First-principles data

spinel Sc2ZnS4, on the r2SCAN structure; PBEsol-1/2; calculated Eg^dir 1.87 eV; vs measured: band gap 2.1 eV (powder, 300 K, optical)
B2 cesium chloride, on the r2SCAN+rVV10 structure; G0W0@PBE; calculated Eg^dir 8.03 eV; vs measured: band gap 8.3 eV
tetraindium tritelluride (Pnnm, orthorhombic), on the r2SCAN+rVV10 structure; G0W0@HSE06; calculated Eg^dir 0.66 eV; vs measured: band gap 0.48 eV (In4Se3 type, orthorhombic, direct)
ferroelectric lithium tantalate (R3c, rhombohedral); r²SCAN0; calculated Eg^dir 6.63 eV; vs measured: smallest direct gap 4.9 eV (298 K)